With r2SCAN, we obtain for Ir5Ni3Ba2 in P6/mmm, No. 191 a formation energy from the elements of 0.0 eV/atom.

With r2SCAN, we obtain for Mo2MgO7 in R-3, No. 148 a formation energy from the elements of -2.3 eV/atom.

Calculations on V2FeIr in P-4m2 with r2SCAN yield a calculated electronic band gap of 0.0 eV.

With r2SCAN, we obtain for a Nb3TiB8(30-31) slab in P6/mmm, No. 191 a γ_surf of 2.7 J m⁻².

With r2SCAN, we obtain for CdCs2Ge4 in Fddd, No. 70 a magnetic moment of 0.0 μ_B/atom.

Calculations on NbSeF2 in Imma, No. 74 with r2SCAN+rVV10 yield a magnetic moment of 0.0 μ_B/atom.

Calculations on TeSeO4 in Pmc21, No. 26 with r2SCAN+rVV10 yield a cell volume per atom of 14 Å³ per atom. In the lab, TeSeO4 (P1) shows a volume of 15.14 Å³/atom (diffraction).

Calculations on BaSrTiF6 in P2/c with r2SCAN+U yield a cell volume per atom of 17 Å³ per atom.

With r2SCAN, we obtain for Al6Mn4Ni5Ge3O24 in C2/m, No. 12 a bulk elastic modulus of 199 GPa.

Calculations on Zr6AlGe in Cm with r2SCAN yield a decomposition energy (negative if stable) of 39 meV atom⁻¹.

With r2SCAN, we obtain for the (111) surface of antifluorite Mg2Ge in Fm-3m a γ_surf of 0.7 J m⁻².

With r2SCAN, we obtain for SnFe3Si in R-3m, No. 166 a calculated electronic band gap of 0.0 eV.

Calculations on B2O3 in R-3c with r2SCAN yield a cell volume per atom of 10 Å³ per atom. Experimentally, B2O3 (P3121) has a volume of 9.05 Å³/atom (diffraction).

Calculations on Cu2OsTi8Te in C2/m, No. 12 (element: Cu) with r2SCAN+rVV10, harmonic yield a lowest zone-center optical phonon frequency from r2SCAN (imaginary modes shown as negative) of 65 1/cm, a largest vibrational wavenumber at the Brillouin-zone centre (r2SCAN, LO shift omitted) of 333 1/cm, a lowest wavenumber of the cell-doubling phonons calculated with r2SCAN (negative if imaginary) of 49 1/cm, a wavenumber of the largest imaginary mode at the r²SCAN level (written as negative, 0 if absent) of 0 1/cm, a max. phonon freq. (r2SCAN) of 342 1/cm and a r²SCAN mean phonon frequency of 191 1/cm.

Calculations on HfAl2S5 in R3m, No. 160 with r2SCAN+rVV10 yield a theoretical density of 3.93 g/cc, a decomposition energy (negative if stable) of 24 meV atom⁻¹ and an E_coh per atom of 5.14 eV/atom.

Calculations on Nb2MnN3 in P-62m, No. 189 with r2SCAN yield a theoretical density of 7.40 g/cc, a decomposition energy (negative if stable) of 131 meV atom⁻¹, an E_coh per atom of 6.04 eV/atom and a density of states at the Fermi level of 0.21 per eV per atom.